Simulation summary

We ran r2SCAN on CdSiP2 (space group I-42d) (+2% biaxial strain in the (100) plane, other dimensions held) and found that its calculated band gap E_g is 1.73 eV. Experimentally, unstrained CdSiP2 (I-42d) has a band gap of 2.1 eV (single crystal).
We ran HSE06 on MgAl2HfO6 (space group R3) and found that its calculated band gap E_g is 7.00 eV.
We ran vdW-DF-cx on AlNi6Zr (space group P4/mmm, No. 123) and found that its calculated band gap E_g is 0.00 eV.
We ran r2SCAN0 on ordered InAs0.4Sb0.6 (space group R3m, No. 160) (+1.5% biaxial strain in the (11-20) plane, other dimensions held) and found that its calculated band gap E_g is 0.36 eV. Experiment gives unstrained InAs0.4Sb0.6 (alloy, F-43m) an optical gap of 0.1 eV (298 K, approximate composition of gap minimum; may be raised by Moss-Burstein shift, optical absorption).
When AsO2 (space group P21, No. 4) is calculated with optB88-vdW, the calculated band gap E_g is 2.48 eV.
We ran HSEsol on fcc Ir (+1.6% biaxial strain in the (111) plane, other dimensions held) and found that its calculated band gap E_g is 0.00 eV. As measured, unstrained Ir (fcc, Fm-3m) has a band gap of 0 eV (a metal, no gap).
We ran HSE12s on In4PSb3 (space group R3m) and found that its calculated band gap E_g is 0.00 eV.
We ran HSE06 on MgHg2BeTe4 (space group P-4m2) and found that its calculated band gap E_g is 1.41 eV.
We ran WC on CuGa2AsTe2 (space group I-4m2) and found that its calculated band gap E_g is 0.00 eV.
When Ru5Ni (space group P-6m2) is calculated with HISS+SOC, the calculated band gap E_g is 0.00 eV.
When CdPb2SeTe2 (space group I-4m2, No. 119) (on the lattice of CdHg2SeTe2) is calculated with HSEsol, the calculated band gap E_g is 0.54 eV.
When ZnCN2 (space group I-42d) (-1% uniaxial strain along [110]) is calculated with DD-r2SCANH, the calculated band gap E_g is 6.09 eV. In experiments on unstrained ZnCN2 (I-42d), the band gap is 4.32 eV (indirect gap).
When Se2F (space group C2/m) is calculated with M06-SX, the calculated band gap E_g is 0.00 eV.
When infinite-layer LaNiO2 is calculated with HSEsol, the calculated band gap E_g is 0.00 eV.
We ran r2SCAN on Au2Pd2SnSb (space group I4mm) and found that its calculated band gap E_g is 0.00 eV.
When HKS (space group R3m, No. 160) is calculated with LMBJ, the calculated band gap E_g is 5.73 eV.